Calculations on ordered Cd0.8Zn0.2S [I-4m2, No. 119] with PBEsol+U yield an atomic volume of 23.5 Å3/atom.
With PBEsol, we obtain for the copper niobium sulfide CuNb2S6 [P-1, No. 2] an atomic volume of 20.9 Å3/atom.
With r²SCAN, we obtain for BiYK2SeS3 [Pm, No. 6] (remark: doubtful) a hole eff. mass (directional harmonic avg.) of 0.657 m0.
Calculations on the titanium germanide Ti3Ge [Pm-3m, No. 221] with HSE06 yield a near-Fermi-level density of states (DOS, window half-width ≈ 0.2 eV) of 0.637 states/eV per atom and an average v_F of 3.183 10⁵ m/s.
Calculations on Ti2Nb2CN3 [Pm, No. 6] with SevenNet-l3i5 (machine-learned potential) yield a polycrystalline shear modulus in the Voigt-Reuss-Hill approximation of 135.6 GPa, a Hill-averaged Young's modulus of 348.4 GPa, a Poisson's ratio from the Hill-averaged bulk and shear moduli of 0.285, a polycrystalline P-wave velocity of 8.346 km/s, a speed of sound (shear waves, polycrystal) of 4.580 km/s and an elastic Debye temperature θ_D of 688.3 K.
Calculations on the calcium aluminum silicide CaAlSi [Imma, No. 74] with HSE06 yield an E_form of -0.31 eV per atom.
Calculations on intermetallic CaHfIr [P4/nmm, No. 129] with rSCAN yield a calculated VBM–CBM gap of 0.00 eV.
With PBEsol, we obtain for ordered Mg0.2Cd0.8Te0.4S0.6 [Cm, No. 8] an average electron effective mass of 0.11 m0.
Calculations on YAsV2O8 [I-4m2, No. 119] with r²SCAN yield a calculated direct band gap of 3.153 eV.
With PET-OMAD-S (machine-learned potential), we obtain for ordered In0.2Al0.8P0.6As0.4 [I-4m2, No. 119] a lowest zone-centre optic mode frequency (negative when imaginary) of 51.87 cm-1.
With PBEsol, we obtain for ordered Cs2MgPbAs1.5P0.5 [Fmm2, No. 42] (on the lattice of Cs4Mg2Cd2As3P) a mean nearest-neighbour distance of 3.046 Å and an average of the 4 shortest interatomic distances from the Pb site of 2.850 Å.
Calculations on the lutetium indium vanadium oxide LuInV2O8 [I-4, No. 82] with r²SCAN yield a ρ_calc of 6.462 g/cm^3, a mean nearest-neighbour distance of 1.816 Å, a unit-cell parameter a of 4.935 Å, a c of 10.97 Å, a Lu–neighbour distance averaged over the 8 closest atoms of 2.309 Å and an In–neighbour distance averaged over the 8 closest atoms of 2.293 Å.
With LDA, we obtain for Cu2AgAl3S6 [C2] (remark: doubtful: it includes the strain energy of another functional's geometry) an energy of mixing ΔE_mix (reference states: CuAlS2 and AgAlS2, both in space group P-4m2) of 6.353 meV/atom.
Calculations on CoCN2 [P63/mmc, No. 194] with HSE06 yield a lowest zone-centre optic mode frequency (negative when imaginary) of 77.66 cm-1.
With r²SCAN, we obtain for intermetallic CrMn2Ni [Fm-3m, No. 225] (+3.6% biaxial strain in the (001) plane, other dimensions held) a near-Fermi-level density of states (DOS, window half-width ≈ 0.2 eV) of 0.438 states/eV per atom, an average v_F of 2.125 10⁵ m/s, a spin polarization ratio near the Fermi energy of 75.01 %, a highest spin magnetic moment among all atomic sites of 3.910 μB, an energy difference ΔE with respect to the unstrained lattice of 2.344 meV/atom and a mean biaxial stress (tension positive) of 0.745 GPa.
Calculations on intermetallic TaNi2Cu [P4/mmm, No. 123] with OFR2 yield an atomic volume of 12.5 Å3/atom.
Calculations on Al2Ga4N4SbP [Cm, No. 8] with PBEsol yield an atomic volume of 14.5 Å3/atom.
Calculations on Sn3TiS6Te2 [P3m1, No. 156] with HSE06+D3(BJ) yield a near-Fermi-level density of states (DOS, window half-width ≈ 0.4 eV) of 0.146 states/eV per atom, a polycrystalline shear modulus in the Voigt-Reuss-Hill approximation of 24.25 GPa, a Hill-averaged Young's modulus of 60.99 GPa, an elastic constant C11 of 117.4 GPa, an elastic constant C12 of 40.51 GPa and an elastic constant C13 of 16.47 GPa.
Calculations on A15 V3Ga [Pm-3n] with LDA (VWN) yield a calculated VBM–CBM gap of 0.00 eV. Experimentally, it has a band gap of 0 eV (a metal, no gap).
Calculations on AgBa2SbO6 [I4/m, No. 87] with BLYP yield a calculated VBM–CBM gap of 0.96 eV.
Calculations on ordered AlSe0.5S0.5 [P2/m, No. 10] with r²SCAN (remark: doubtful: it includes the strain energy of another functional's geometry) yield an E_form of -0.92 eV per atom.
Calculations on NaAlP2Se4S2 [P1] with HSE06+D3 yield an average nearest-neighbor distance for sulfur atoms of 2.032 Å.
With r²SCAN, we obtain for ZnCd2C3N6 [C2/m] (+1% biaxial strain in the (010) plane) a longest Cd–neighbour distance in the first coordination sphere of 2.392 Å and an out-of-plane strain ε_⊥ for the (010) orientation of -1.022 %.
Calculations on delafossite PdCoO2 [R-3m, No. 166] with AM05 yield an atomic volume of 10.1 Å3/atom.
With r²SCAN, we obtain for ordered Mg0.5Cd0.5Se0.75S0.25 [Pmm2, No. 25] an atomic volume of 21.1 Å3/atom.
Calculations on Sc2O2Se [P-3m1, No. 164] (on the lattice of Sc2O2S) with TASK yield a calculated VBM–CBM gap of 2.24 eV.
With r²SCAN, we obtain for the magnesium mercury zinc oxide MgHg2Zn4O7 [R3m, No. 160] an E_form of -1.36 eV per atom.
Calculations on Sn2CN4 [Aea2, No. 41] (-1.2% uniaxial strain along [001]) with PBEsol yield an energy difference ΔE with respect to the unstrained lattice of 0.641 meV/atom and a σ_uniaxial (tensile > 0) of -0.894 GPa.
Calculations on AlB3N4 [Cm, No. 8] (+0.8% uniaxial strain along [100]) with vdW-DF-C09 yield an atomic volume of 8.6 Å3/atom.
Calculations on WTiSi3C5 [P3m1] (-1.6% uniaxial strain along [11-20]) with PBEsol (remark: without LO-TO splitting) yield a highest Γ-point phonon frequency of 823 cm-1.
Calculations on intermetallic TiV2Ru [F-43m, No. 216] (at 6 GPa) with HSE06 yield a near-Fermi-level density of states (DOS, window half-width ≈ 0.2 eV) of 0.920 states/eV per atom and an average v_F of 4.572 10⁵ m/s.
Calculations on the silver indium telluride AgInTe2 [P-4m2, No. 115] with r2SCAN0 yield a calculated direct band gap of 1.559 eV. When AgInTe2 (I-42d) is measured, the smallest direct gap is 1.12 eV (300 K, absorption).